Task: estimate the rigid-ion Morse (force field) result for brookite TiO<sub>2</sub>.
Answer: volume 10.8 Å³/atom
As measured, it has a volume of 10.72 Å³/atom (diffraction).

Q: What does r²SCAN give for a (111) surface slab of Ag (about 10 Å thick)?
A: The work function is 4.42 eV.

Task: estimate the PBEsol result for a (110) surface slab of BN (about 8 Å thick, with Ga for the outermost B).
Answer: density of states within about 0.2 eV of the Fermi level 0.213 states/eV per atom

Task: estimate the PET-MAD-S 1.6 (machine-learned potential) result for B substituting for C (site 1 of 6) in SnSi5C6 (P3m1) (1 in 18).
Answer: substitution energy 1.88 eV

Q: What does PBEsol give for a neutral Cu-on-Ru antisite in RuCuAl4 (R-3m) (24-atom cell)?
A: The density of states within about 0.4 eV of the Fermi level is 0.383 states/eV per atom.

Q: What does PBE give for half-Heusler ScAuSn (F-43m)?
A: The calculated band gap is 0.15 eV.

Q: What does PET-OMAD-S+D3(BJ) (machine-learned potential) give for Zn2AsBr (R3m)?
A: The formation energy is -0.30 eV/atom.

Task: estimate the PBE result for ordered Ga<sub>0.6</sub>Al<sub>0.4</sub>As (100) (Imm2) (4.1 Å film).
Answer: surface energy 0.50 J/m2

Q: What does HSE06@PBE give for a C-on-N substitution (next to 1 Ge and 2 Si) in ordered Ge<sub>0.5</sub>Si<sub>2.5</sub>N<sub>4</sub> (I-4) (1 in 16)?
A: The calculated gap between filled and empty levels is 2.271 eV, the net spin moment of the cell is 1 μB and the largest spin moment on one atom is 0.228 μB.

Task: estimate the vdW-DF-C09 result for FeMoSi<sub>2</sub> (P2<sub>1</sub>) (remark: doubtful: it includes the strain energy of another functional's geometry).
Answer: formation energy -0.38 eV/atom

Q: What does PBE give for NaTmO<sub>2</sub> (001) (I4<sub>1</sub>/amd) (10.3 Å film)?
A: The surface energy is 0.59 J/m2.

Task: estimate the PBEsol result for Sb<sub>3</sub>AlGa<sub>2</sub>P<sub>2</sub>As<sub>4</sub> (Cm).
Answer: calculated band gap 0.00 eV